DFT results

Compound; Space group; Case; Theory; Remark; Result; measured
CaP2O6; C2/m; -; hybrid DFT (HSE06); -; calculated direct gap E_g,dir 7.218 eV; -
W4Ag; I4/m; -; EAM (force field); -; atomic volume 17 A^3/atom; -
SnAlAgSc; Pmmm; in the unit cell of ScAgGaSn; DFT (r2SCAN); -; "lowest zone-center optical phonon frequency (negative if imaginary) 62.64 cm⁻¹; EPC constant λ 0.278; mean free path of electrons at room temperature 13.40 nm"; -
BiLa6O12; R-3; -; HISS; -; calculated E_g 0.0 eV; -
ordered InP0.8Sb0.2; Imm2; -; DFT-PBEsol; -; compression modulus 60 GPa; -
Sn; Cmcm; -; PET-OMAD-S (machine-learned potential); -; "G_H 13.69 GPa; modulus of elasticity (Hill average) 36.31 GPa; isotropic Poisson ratio (VRH) 0.326; hardness (Vickers, empirical estimate) 2.067 GPa; longitudinal wave velocity of the polycrystalline aggregate 3.181 km s⁻¹; polycrystalline shear wave velocity 1.617 km s⁻¹"; "Sn (I41/amd): Young's modulus 50 GPa, longitudinal speed of sound 3.32 km/s (298 K, rolled), transverse speed of sound 1594 m/s (293 K); Sn (phase not stated): Knoop hardness 7.1 kgf/mm² (polycrystal, 100 g load); Sn (tetragonal, I41/amd): shear modulus 18 GPa (298 K); Sn (β (white), I41/amd): Poisson's ratio 0.332"
PdPt2Rh; P4/mmm; -; DFT-PBEsol; -; "elastic tensor component C13 224.1 GPa; elastic tensor component C33 342.1 GPa; elastic tensor component C44 109.6 GPa; isotropic Poisson ratio (VRH) 0.351; longitudinal wave velocity of the polycrystalline aggregate 4.732 km s⁻¹; polycrystalline shear wave velocity 2.266 km s⁻¹"; -
LaKSi2O6; Fm-3m; -; r²SCAN+D3(BJ); -; E_form -2.9 eV atom⁻¹; -
PbCdCu2S2Se2; Fmm2; in the unit cell of Cu2CdVS2Se2; hybrid DFT (HSE06); doubtful; calculated direct gap E_g,dir 0.344 eV; -
Al3AgTi2; P3m1; -; hybrid DFT (HSE06); -; E_form -0.1 eV atom⁻¹; -
CaS3; Aea2; -2.25% biaxial strain in the (001) plane, other dimensions held; DFT-PBEsol; without LO-TO splitting; highest-frequency Γ mode without LO–TO splitting 482 cm⁻¹; -
InCuLa4; P4/mmm; -; DFT-PBEsol; without LO-TO splitting; highest-frequency Γ mode without LO–TO splitting 117 cm⁻¹; -
CuSr2LiO4; P4/mmm; -; optB86b-vdW; without LO-TO splitting; highest-frequency Γ mode without LO–TO splitting 567 cm⁻¹; -
AlZnSm2; P4/mmm; in the unit cell of Sm2ZnIn; DFT (r2SCAN); -; net spin moment 3.0 Bohr magnetons per atom; -
Sr4TeSe3; R-3m; -; DFT-PBEsol; -; compression modulus 43 GPa; -
Cu3Rh2; I4/mmm; under 16 GPa; hybrid DFT (HSE06); without LO-TO splitting; highest-frequency Γ mode without LO–TO splitting 278 cm⁻¹; -
PdNi2O4; Cmmm; -; hybrid DFT (HSE06); not the ground state; compression modulus 145 GPa; -
BaN6; Fddd; -; SevenNet-0 (machine-learned potential); -; atomic volume 18 A^3/atom; -
ZrHf2SSe5; P3m1; -; DFT-PBEsol; doubtful: the gap is so narrow that the bands may be inverted; electron band mass 0.46 m0; -
chalcopyrite AlAgSe2; I-42d; -2% uniaxial deformation along [100]; DFT (r2SCAN); -; "lowest zone-center optical phonon frequency (negative if imaginary) 25.82 cm⁻¹; ⟨ε_∞⟩ 6.112; orientationally averaged refractive index in the long-wavelength limit 2.472"; unstrained AlAgSe2 (chalcopyrite, I-42d): refractive index 2.47
InAgPdCo; Pmmm; in the unit cell of PtPdAgIn; DFT (r2SCAN); -; lowest zone-center optical phonon frequency (negative if imaginary) 66.24 cm⁻¹; -
FeMn2CrZr2; C2/m; -; SevenNet-0 (machine-learned potential); -; compression modulus 150 GPa; -
ordered SnS0.25Se0.25Te0.5; R-3m; under 1.5 GPa; DFT (LDA); without LO-TO splitting; highest-frequency Γ mode without LO–TO splitting 200 cm⁻¹; -
BaCaAg2As2; P-3m1; +2% biaxial strain in the (11-20) plane; revPBE0+SOC; -; "calculated direct gap E_g,dir 0.881 eV; strain energy E_s 5.915 meV/atom; mean biaxial stress (tension positive) 1.909 GPa"; -